DFT results

| Crystal | Space group | System | Functional | Remark | Result | expt. |
|---|---|---|---|---|---|---|
| NaCl-type cesium fluoride | - | - | LDA | - | ε$_{s}$ 8.6 | static permittivity = 8.108 (300 K) |
| lithium azide (LiN$_{3}$) | C2/m | - | vdW-DF2 | - | atomic volume 11.3 Å3/atom | - |
| CdCl2-type cobalt(II) chloride | - | - | r2SCANh | in its own antiferromagnetic order | net magnetic moment μ 0.00 μB per atom | - |
| cubic europium difluoride | - | - | RPBE | - | formation energy -3.65 eV per atom | formation enthalpy = -1188 kJ/mol |
| lead(II) fluoride (PbF$_{2}$) | Fm-3m | - | PBE | - | compressional wave velocity v$_{p}$ 3.58 km/s; transverse sound velocity 1.73 km/s; Debye temperature T$_{D}$ 221 K | longitudinal speed of sound = 3.431 km/s (fluorite, 300 K, Hill average of single-crystal elastic constants, ultrasonic pulse), transverse speed of sound = 1.717 km/s (fluorite, single crystal, 300 K, Hill average of single-crystal constants, ultrasonic pulse), Debye temperature = 225 K (cubic, single crystal) |
| Ba$_{2}$BiInSe$_{5}$ | Cmc2$_{1}$ | - | LAK | - | atomic volume 32.6 Å3/atom | volume = 30.29 Å³/atom (293 K, diffraction) |
| barium zinc fluoride (BaZnF$_{4}$) | Cmc2$_{1}$ | - | r2SCANh | - | formation energy -3.46 eV per atom | - |
| RbCuZrSe$_{3}$ | Cmcm | - | PBEsol | - | calculated band gap 0.16 eV | band gap = 0.95 eV (diffuse reflectance) |
| NiAs-type AuSn | - | - | HSE06, corrected for spin-orbit coupling | - | formation energy -0.14 eV per atom | formation enthalpy = -30.8 kJ/mol (solution calorimetry) |
| buetschliite (K$_{2}$Ca(CO$_{3}$)$_{2}$) | - | - | PBE0 | - | lattice parameter a 5.380 Å; unit cell dimension c 18.441 Å | a = 5.382, c = 18.156 Å (diffraction) |
| LaIn$_{3}$ | Pm-3m | - | revPBE+D3 | - | lattice parameter a 4.707 Å | a = 4.732 Å |
| scheelite-type gadolinium lithium fluoride | - | - | AM05 | - | elastic stiffness c33 147 GPa; elastic stiffness c44 35.6 GPa; elastic stiffness c66 22.9 GPa | - |
| rock-salt LaP | Fm-3m | - | PBE+D3 | - | calculated band gap 0.00 eV | - |
| Pd | Fm-3m | - | revPBE | - | bulk modulus 151 GPa | bulk modulus = 189 GPa (fcc) |
| L21 Rh$_{2}$CuSn | - | - | BEEF-vdW | - | formation energy -0.35 eV per atom | - |
| Al2Mo3O12 | P21/c | - | HSE06 | - | formation energy -2.31 eV per atom | - |
| erbium orthoferrite (ErFeO$_{3}$) | Pnma | - | PBEsol+U | on the crystal relaxed again in that, with a U of 3.5 eV on Fe | ion-clamped dielectric constant 6.38 | - |
| LuNi | Pnma | - | r2SCANh | - | lattice parameter a 6.944 Å; lattice parameter b 4.014 Å; unit cell dimension c 5.302 Å | - |
| zirconium(IV) chloride (ZrCl$_{4}$) | P2/c | - | PBEsol | - | formation energy -1.87 eV per atom | formation enthalpy = -980.5 kJ/mol, or -2.032 eV/atom (single crystal, 298 K) |
| Zr$_{5}$Sn$_{3}$ | P6$_{3}$/mcm | - | PBE0 | - | lattice parameter a 8.490 Å; unit cell dimension c 5.766 Å | a = 8.46, c = 5.78 Å (D8_8 type, single crystal, X-ray diffraction) |
| CaSnSiO$_{5}$ | C2/c | - | r2SCAN+D4 | - | atomic volume 12.2 Å3/atom | volume = 12.17 Å³/atom (diffraction) |
| Rb$_{3}$Nb$_{2}$AsSe$_{11}$ | Cc | on the r2SCAN+rVV10 structure | B3LYP | - | calculated band gap 2.36 eV | - |
| alpha-manganese(II) sulfate | - | - | SCAN | - | local spin moment on Mn 4.20 μ_B | ordered moment = 4.8 μB (orthorhombic, for Mn, 4.2 K) |
| parascandolaite (potassium magnesium trifluoride) | - | - | revPBE+D3 | - | calculated band gap 7.24 eV | - |
| antifluorite Mg2Ge | Fm-3m | on the r2SCAN structure | mBJ | - | calculated minimum direct band gap 1.80 eV | smallest direct gap = 1.64 eV |
| skutterudite cobalt triarsenide | - | - | revPBE+D3 | - | shear modulus (isotropic average) 93.1 GPa; tensile modulus (isotropic) 226 GPa; ν$_{iso}$ 0.211; elastic stiffness c11 276 GPa; elastic stiffness c12 57.3 GPa; elastic stiffness c13 57.3 GPa | - |
| C15 NdIr$_{2}$ | - | - | r2SCAN+rVV10, corrected for spin-orbit coupling | - | formation energy -0.78 eV per atom | formation enthalpy = -0.701 eV per atom (give or take 0.016, by direct synthesis calorimetry) |
| CCoTS (Cu$_{2}$CoSnS$_{4}$) | I-42m | - | HSE06, corrected for spin-orbit coupling | - | calculated band gap 1.67 eV | - |
| cubic calcium zirconium oxide | Pm-3m | - | PBE0 | - | calculated band gap 5.66 eV | - |
| W$_{10}$O$_{29}$ | P2/m | - | B3LYP | - | net magnetic moment μ 0.00 μB per atom | - |
| Pd2ZrIn | Fm-3m | - | vdW-DF2 | - | lattice parameter a 6.807 Å | a = 6.553 Å (polycrystal, powder X-ray diffraction) |
| rock-salt AgBr | Fm-3m | - | vdW-DF-cx | - | compressional wave velocity v$_{p}$ 3.07 km/s; transverse sound velocity 1.22 km/s; Debye temperature T$_{D}$ 140 K | longitudinal speed of sound = 2.9 km/s, Debye temperature = 144 K |